Simulation summary

formula & space group & case & method & remark & result & measured \\
\hline
rhombohedral Sn$_{3}$PtS$_{8}$ & R$\bar{3}$m & +1.6% (0001) biaxial strain & PET-OMAD-S (machine-learned potential) & without LO-TO splitting & highest optical phonon frequency at Γ 328 1/cm & - \\
monoclinic MnCo$_{3}$ & C2/m & - & PET-OMat-S (machine-learned potential) & - & Hill shear modulus 105.5 GPa; E$_{VRH}$ 249.9 GPa; Poisson's ratio (Hill) 0.184; polycrystalline longitudinal sound velocity 5.562 km s⁻¹; aggregate shear-wave velocity V$_{S}$ 3.460 km s⁻¹; Debye temperature Θ$_{D}$ from the average sound velocity 511.8 K & - \\
ZrMo2TiSi4 & Pmm2 & - & PET-OMAD-S (machine-learned potential) & - & Hill shear modulus 66.27 GPa; E$_{VRH}$ 173.4 GPa; Poisson's ratio (Hill) 0.309; polycrystalline longitudinal sound velocity 6.351 km s⁻¹; aggregate shear-wave velocity V$_{S}$ 3.342 km s⁻¹; Debye temperature Θ$_{D}$ from the average sound velocity 446.1 K & - \\
monoclinic Sc$_{2}$Ga$_{2}$Al$_{3}$N$_{7}$ & Cm & - & GGA-PBEsol & - & smallest first-neighbour distance of scandium 2.117 Å; distance from Sc to its farthest first-shell neighbor 2.227 Å & - \\
Ti4NbN5 & C2/m & +2% uniaxial strain along [100] & GFN1-xTB (tight binding) & - & energy relative to the unstrained structure 3.116 meV atom⁻¹; tension-positive uniaxial stress 5.711 GPa & - \\
trigonal Y$_{2}$Sc$_{3}$GaN$_{6}$ & P3m1 & - & SevenNet-l3i5 (machine-learned potential) & - & bulk elastic modulus 181 GPa & - \\
tetragonal Mn$_{2}$AgAl & P4/mmm & NSP calculation & GGA-PBE & - & DOS within ~0.4 eV of E$_{F}$ 1.671 states/eV per atom & - \\
rhombohedral Hf$_{2}$Zr$_{2}$TiN$_{5}$ & R$\bar{3}$m & -1% (0001) biaxial strain & GGA-PBEsol & - & DOS within ~0.2 eV of E$_{F}$ 0.355 states/eV per atom; energy relative to the unstrained structure 3.634 meV atom⁻¹; average of the two in-plane principal stresses (tension taken as positive) -5.095 GPa & - \\
tetragonal NaCuF$_{2}$ & P4/mmm & - & SevenNet-l3i5 (machine-learned potential) & - & Hill shear modulus 14.07 GPa; E$_{VRH}$ 39.29 GPa; C$_{11}$ 73.76 GPa; C$_{12}$ 60.03 GPa; C$_{13}$ 49.73 GPa; C$_{33}$ 101.4 GPa & - \\
NaNbCl$_{6}$ & - & sheet & GGA-PBEsol & - & electron affinity χ 5.32 eV & - \\
orthorhombic Sc$_{2}$InBN$_{4}$ & Cmmm & - & GGA-PBE & - & volumetric mass density 5.167 g/cc; mean distance to the closest neighbouring atom 2.041 Å; lattice constant a 6.283 Å; cell parameter along the b axis 9.524 Å; cell length c 2.917 Å; mean B-site bond distance (CN = 6) 2.090 Å & - \\
orthorhombic HfSn$_{3}$O$_{8}$ & C222 & -1.5% (001) biaxial strain & r²SCAN & - & average volume per atom 13.6 A^3/atom & - \\
post-perovskite CaRuO$_{3}$ & - & - & LDA & - & DOS within ~0.2 eV of E$_{F}$ 0.722 states/eV per atom & - \\
GaAl2P3 & I-4m2 & - & PET-OMAD-S (machine-learned potential) & - & average volume per atom 20.3 A^3/atom & - \\
trigonal Ga$_{3}$Al$_{3}$P$_{2}$As$_{4}$ & P3m1 & +3.38% shear, axes [1$\bar{1}$00] and [0001] & GGA-PBEsol & - & mean distance to the closest neighbouring atom 2.402 Å; smallest first-neighbour distance of gallium 2.369 Å; distance from Ga to its farthest first-shell neighbor 2.455 Å & - \\
trigonal SbAlPAs & P3m1 & - & PET-OMat-S (machine-learned potential) & - & E$_{form}$ -0.10 eV/atom & - \\
MnZn4 & Im-3m & -1% uniaxial strain along [001] & GGA-PBE & not the ground state; doubtful & DOS within ~0.4 eV of E$_{F}$ 0.721 states/eV per atom & - \\
rhombohedral Zr$_{5}$Al$_{2}$C$_{3}$ & R$\bar{3}$m & - & SevenNet-l3i5 (machine-learned potential) & - & bulk elastic modulus 129 GPa & - \\
Hg2ZnTe3 & C2 & +1% uniaxial strain along [100], other dimensions held & GGA-PBE & - & energy relative to the unstrained structure 0.423 meV atom⁻¹; tension-positive uniaxial stress 0.449 GPa & - \\
10H-SiC & P3m1 & uniaxial [1$\bar{1}$00] strain of -1% & PBE0@PBE & - & computed minimum direct band gap 4.789 eV & unstrained SiC (cubic, F-43m): smallest direct gap = 6.0 eV (300 K) \\
ScBCO & - & sheet & GGA-PBEsol & - & lowest q = 0 optical phonon frequency ν$_{opt}$ (minus sign if imaginary) -133.1 1/cm & - \\
Cd3STe2 & Cm & +2.4% biaxial strain in the (001) plane, other dimensions held & GGA-PBE & doubtful: the gap is so narrow that the bands may be inverted & electron effective mass 0.04 m0 & - \\
cubic Ba$_{2}$AlTaO$_{6}$ & Fm$\bar{3}$m & input cell with Fm-3m symmetry & MACE-MPA-0 (machine-learned potential) & - & Hill shear modulus 93.41 GPa; E$_{VRH}$ 234.6 GPa; C$_{11}$ 240.8 GPa; C$_{12}$ 119.7 GPa; C$_{44}$ 125.0 GPa; Poisson's ratio (Hill) 0.256 & - \\
perovskite BaSnO$_{3}$ & - & -1% (111) biaxial strain & rigid-ion Morse (force field) & - & average volume per atom 13.8 A^3/atom & unstrained BaSnO3 (Pm-3m): volume = 13.87 Å³/atom (diffraction) \\